| Formula | Space group | Case | Theory | Remark | Result | experiment |
|---|---|---|---|---|---|---|
| monoclinic In5P2As3 | Cm, No. 8 | at 3 GPa | PET-OMAD-S (machine-learned potential) | - | lowest optical phonon at the zone centre (negative if imaginary) 44.36 cm⁻¹ | - |
| orthorhombic ScLaO3 | - | -1.2% uniaxial strain along [010] | GW (G₀W₀@r2SCAN) | - | calculated smallest direct gap 6.559 eV | unstrained ScLaO3 (Pnma): band gap 6.0 eV (onset of optical conductivity) |
| tetragonal GaNb2Hf2 | I4/mmm, No. 139 | - | DFT (PBEsol) | - | formation energy -0.23 eV/atom | - |
| hexagonal SrCa2Br6 | P-62m, No. 189 | - | AM05 | doubtful | hole mass (harmonic mean over directions) 0.855 m_e | - |
| tetragonal SnTiZr | P4/nmm, No. 129 | - | HSE06 hybrid DFT | - | density of states within about 0.2 eV of the Fermi level 0.695 states/eV per atom | - |
| C15 Rh2La | Fd-3m, No. 227 | - | r2SCAN meta-GGA | - | density of states within about 0.2 eV of the Fermi level 0.469 states/eV per atom | - |
| rhombohedral Sb2Se2Te | R3m, No. 160 | - | optB86b-vdW | - | calculated smallest direct gap 0.351 eV | - |
| NaMnCl3 | R-3 | - | optB86b-vdW | - | largest spin moment on one atom 4.437 μB | - |
| tetragonal SnMg3Se4 | I-42m, No. 121 | - | r2SCAN meta-GGA | doubtful | mean electron effective mass 0.58 m_e | - |
| tetragonal InScN2 | P4/nmm, No. 129 | +1.5% biaxial strain in the (001) plane | TPSSh | - | calculated band gap 1.23 eV | - |
| ilmenite-type MnCoO3 | - | - | optPBE-vdW | - | volume 9.6 Å³/atom | - |
| orthorhombic GaIn5As6 | C222, No. 21 | - | r2SCAN+D3(BJ) | - | calculated band gap 0.25 eV | - |
| Z-phase CrTaN | P4/nmm, No. 129 | +1.5% biaxial strain in the (001) plane, other dimensions held | HSE06 hybrid DFT | - | lowest optical phonon at the zone centre (negative if imaginary) 109.2 cm⁻¹ | - |
| trigonal Ga2Zn2MgSr | P-3m1, No. 164 | - | HSE06 hybrid DFT | - | volume 21.3 Å³/atom | - |
| Sc2ZrPdPt2 | C2/c | -1% biaxial strain in the (001) plane | DFT (PBEsol) | - | density of states within about 0.4 eV of the Fermi level 0.530 states/eV per atom; energy relative to the unstrained cell 3.006 meV/atom; mean in-plane stress, positive in tension -2.605 GPa | - |
| rhombohedral NaSbSSe | R3m, No. 160 | - | DFT (PBEsol) | - | volume 24.2 Å³/atom | - |
| trigonal BiPbCsBr6 | P312, No. 149 | - | r2SCAN meta-GGA | - | mean electron effective mass 0.72 m_e | - |
| orthorhombic GaAg2YSi | Cmcm, No. 63 | - | DFT (PBEsol) | - | volume 18.4 Å³/atom | - |
| monoclinic Pb2SrO2Br2 | C2/m, No. 12 | - | r2SCAN+rVV10 | doubtful | hole mass (harmonic mean over directions) 3.016 m_e | - |
| Ti3Mo2 | R-3m | +2% biaxial strain in the (0001) plane, other dimensions held | DFT (PBEsol) | - | lowest optical phonon at the zone centre (negative if imaginary) 148.0 cm⁻¹ | - |
| trigonal Al2GaBP4 | P3m1, No. 156 | - | r2SCAN meta-GGA | - | lowest optical phonon at the zone centre (negative if imaginary) 79.27 cm⁻¹; mean lattice thermal conductivity at 300 K 18.45 W/(m K); lattice thermal conductivity across the c axis at 300 K 19.60 W/(m K); lattice thermal conductivity along the c axis at 300 K 16.15 W/(m K); mean lattice thermal conductivity at 300 K with a single isotope of each element 18.70 W/(m K) | - |
| tetragonal Zn3FeTe4 | P-42m, No. 111 | - | HSE06 hybrid DFT | doubtful | calculated band gap 2.03 eV | - |
| monoclinic Lu2Ac2Te5S | Cm, No. 8 | -2.4% biaxial strain in the (010) plane, other dimensions held | DFT (PBEsol) | without LO-TO splitting | highest zone-center phonon frequency 224 cm-1 | - |
| tetragonal SnNbY | P4/nmm, No. 129 | - | DFT (PBEsol) | - | resistivity times mean free path, ρλ (along c) 12.64 10⁻¹⁶ Ω m² | - |
| L21 TiCo2Mn | - | on the lattice of MnCo2Sn | PET-OMat-S (machine-learned potential) | without LO-TO splitting | highest zone-center phonon frequency 226 cm-1 | - |
| tetragonal AlCuV | I4mm, No. 107 | on the lattice of TaCuAl | DFT (PBEsol) | - | calculated band gap 0.00 eV | - |
| hexagonal SrCsCO3F | P-6m2, No. 187 | +1.5% biaxial strain in the (11-20) plane | r2SCAN+D3(BJ)-ATM | - | volume 17.8 Å³/atom | - |
| monoclinic Mg2Ca4SSe5 | C2/m, No. 12 | - | DFT-LDA | - | formation energy -1.84 eV/atom | - |
| monoclinic La3Y2LuSb3Bi3 | Cm, No. 8 | - | vdW-DF-cx | - | density of states within about 0.4 eV of the Fermi level 0.182 states/eV per atom | - |
| tetragonal VGe2 | I4/mmm, No. 139 | +3.6% shear strain between [001] and [110] | r2SCAN meta-GGA | - | density of states within about 0.2 eV of the Fermi level 0.411 states/eV per atom; mean Fermi velocity 5.122 10⁵ m/s; energy relative to the unstrained cell 9.067 meV/atom; shear stress 5.533 GPa | - |
| orthorhombic CdCa2O3 | Immm, No. 71 | - | mTASK | - | mean electron effective mass 0.41 m_e | - |
| orthorhombic ZrSi2C3 | Imm2, No. 44 | -3.6% biaxial strain in the (100) plane | r2SCAN-L | - | volume 11.5 Å³/atom | - |